Task: estimate the r2SCAN result for ZnSe (Fm-3m) (+2% biaxial strain in the (001) plane) (remark: without LO-TO splitting).
Answer: top zone-centre optical mode 103 cm^-1
In the lab, unstrained ZnSe (zincblende, F-43m) shows a highest zone-centre phonon of 207 cm⁻¹ (Raman scattering).

Q: What does HSE06 give for monteponite (CdO) (biaxially strained by +2.4% in the (001) plane, cell otherwise fixed) (remark: without LO-TO splitting)?
A: The top zone-centre optical mode is 250 cm^-1.
When unstrained CdO (rocksalt, Fm-3m) is measured, the highest zone-centre phonon is 262 cm⁻¹ (infrared measurements).

Q: What does r2SCAN give for RhB (Immm, no. 71)?
A: The room-temperature resistivity is 35 uOhm cm.

Q: What does r2SCAN+SOC give for WTaC2 (Pmm2, no. 25)?
A: The enthalpy of formation is -0.2 eV per atom.

Q: What does PBEsol give for BaEu5Ca2Mg4 (I4/mmm, no. 139)?
A: The Poisson's ratio (Voigt–Reuss–Hill average) is 0.266, the vL (polycrystal) is 2.833 km s⁻¹, the aggregate shear-wave velocity VS is 1.599 km s⁻¹ and the Debye temperature from elastic constants is 161.7 K.

Task: estimate the HSEsol result for Pb4SSe3 (P4/mmm).
Answer: computed Eg 0.7 eV

Task: estimate the r2SCAN result for Pd2RhIn3 (P-3m1).
Answer: lowest optical phonon frequency at Γ (imaginary shown as negative) 72.39 cm^-1

Task: estimate the rVV10 result for ZnCdAl2I8 (P1).
Answer: electron band mass 0.50 m_0